Calculated properties

compound  symmetry  case  functional  remark  calculated bandgap [eV]  lab value
InGaS2  R3m  -  HSE06@PBE  -  1.65  -
AgLiSe  P4/mmm, tetragonal  -  PBEsol  -  0.00  -
YScInN3  P3m1, trigonal  -  GW (G0W0 from PBE)  -  1.99  -
Sr2TiSnO6  Fm-3m, cubic  -  PBE0  -  5.58  -
GaAl3PSb2As  Pm, monoclinic  -  HSE06  -  1.41  -
BaSrTi2O6  Cm, monoclinic  -  HSE06  -  3.80  Ba0.5Sr0.5TiO3 (alloy, Pm-3m): optical gap 3.96 eV (film)
H2YGaO4  Pm, monoclinic  biaxially strained by -3% in the (001) plane, cell otherwise fixed  PBE  -  3.42  -
NiSi  Pnma, orthorhombic  in the TiSi lattice  PBE  -  0.00  unstrained NiSi (Pnma): band gap 0 eV (metallic, no gap)
2H-SnS2  -  -  GW (G0W0 from PBE)  -  2.01  band gap 2.22 eV (CdI2 type, single crystal, 300 K, indirect, allowed transitions, optical absorption)
NiCr2Se4  Fd-3m, cubic  -  PBE  doubtful  0.00  -
InGaTe2  -  sheet  WC  -  1.40  -
half-Heusler ScNiSb  F-43m  -  PBEsol  -  0.27  band gap 0.38 eV (Arrhenius fit of resistivity)